- orthorhombic RbLiMnO<sub>2</sub> (Amm2, orthorhombic): r2SCAN meta-GGA formation energy -1.8 eV/atom
- Hf2FeSi2 (C2/m), double counting: fixed, kelvin: 600: PBEsol+DMFT at 600 K with a fixed double counting magnetic ions' share of the states at the poorer edge of the gap by DMFT, taken as 0 if there is no gap or a wide band sets it 0.0 %, mean lasting moment of the Fe atoms by DMFT 0.3 μB
- orthorhombic BaFe<sub>2</sub>O<sub>4</sub> (Ama2, orthorhombic): r2SCAN+U formation energy -2.2 eV/atom
- beta-TeO<sub>3</sub>: r2SCAN, harmonic lowest optical phonon at Γ (negative if imaginary) by r2SCAN 227 cm⁻¹, highest phonon at Γ without the LO shift by r2SCAN 847 cm⁻¹, lowest phonon among the waves that double the cell (negative if imaginary) by r2SCAN 95 cm⁻¹, most imaginary phonon (negative, or 0 if there is none) by r2SCAN 0 cm⁻¹, top of the phonon spectrum by r2SCAN 873 cm⁻¹, mean phonon frequency by r2SCAN 419 cm⁻¹
- triclinic AgYW<sub>2</sub>O<sub>8</sub> (P-1, triclinic): r2SCAN meta-GGA formation energy -2.4 eV/atom
- monoclinic Mg<sub>2</sub>NiMnO<sub>4</sub> (Cc, monoclinic): r2SCAN+U largest atomic moment 4.18 μB, magnetisation 0.00 T, lead of parallel spins over the best other order -61 meV per magnetic atom
- tetragonal EuCoGe<sub>3</sub> (I4mm, tetragonal): DFT (PBE) volume 18 Å³/atom
- cubic NaCu<sub>3</sub>HfS<sub>4</sub> (P-43m, cubic): DFT (PBE) volume 21 Å³/atom
- FeAlO2(OH)2 (Fdd2): r2SCAN meta-GGA density 4.06 g/cm³, energy above competing phases 53 meV/atom, cohesive energy 4.96 eV/atom
- B2 CsCl: r2SCAN+rVV10 volume 34 Å³/atom; vs lab value: volume = 34.84 Å³/atom (diffraction)
- vacancy-ordered double perovskite Cs<sub>2</sub>TiBr<sub>6</sub>: rev-vdW-DF2 formation energy -1.6 eV/atom; vs lab value: formation enthalpy = -1553 kJ/mol
- SrSnS2 (P41212): HSE06, on r2SCAN+rVV10's cells change in the HSE06 band gap for 1% of stretch in the plane 48 meV
- trigonal MoP<sub>3</sub>S<sub>2</sub> (P-3m1, trigonal): r2SCAN+rVV10 formation energy -0.5 eV/atom
- tetragonal Sr<sub>2</sub>NiPoO<sub>6</sub> (I4/m, tetragonal): r2SCAN+U net magnetic moment 0.0 μB/atom
- cubic ZrP<sub>2</sub> (Pa-3, cubic): DFT (PBE) density 4.00 g/cm³, energy above competing phases 491 meV/atom, cohesive energy 4.91 eV/atom; vs lab value: ZrP2 (Pnma): density = 5.098 g/cm³ (X-ray)
- cubic Mn<sub>4</sub>Co<sub>3</sub>Al (Im-3m, cubic), double counting: fixed, kelvin: 600: PBEsol+DMFT at 600 K with a fixed double counting, paramagnetic paramagnet's gap by DMFT 0.0 eV, paramagnet's largest lasting local moment along one axis by DMFT 3.1 μB, largest instantaneous local moment along one axis by DMFT 3.37 μB
- Tl4MnBr6 (Im-3m): PBEsol+DMFT at 600 K, paramagnetic largest instantaneous local moment along one axis by DMFT 4.87 μB, paramagnet's largest lasting local moment along one axis by DMFT 4.9 μB, gap of the paramagnet by DMFT 2.9 eV
- monoclinic Sr<sub>3</sub>Be<sub>2</sub>O<sub>5</sub> (P2<sub>1</sub>/c, monoclinic): HSE06 hybrid DFT calculated band gap 5.4 eV
- monoclinic LiBeB (P2<sub>1</sub>/m, monoclinic): DFT (PBE) shear modulus 60 GPa, Young's modulus 133 GPa
- tetragonal SrMnCl<sub>4</sub> (I4<sub>1</sub>/a, tetragonal): r2SCAN+U+rVV10 density 3.04 g/cm³, energy above competing phases 23 meV/atom
- cubic NaAg<sub>3</sub>F<sub>4</sub> (Pm-3m, cubic): HSE06 hybrid DFT calculated least direct gap 3.07 eV
- triclinic Ag<sub>3</sub>HgVO<sub>4</sub> (P1, triclinic): HSE06 hybrid DFT calculated band gap 2.1 eV
- tetragonal NaHF<sub>2</sub> (I4/mcm, tetragonal): AFQMC on cohesion (against r2SCAN) correction by AFQMC to the cohesive energy 0.00 eV per atom
- rhombohedral NaCd<sub>4</sub>As<sub>3</sub> (R-3m, rhombohedral): DFT (PBE) density 5.71 g/cm³, energy above competing phases -7 meV/atom, cohesive energy 1.84 eV/atom, states at Fermi level 0.03 per eV per atom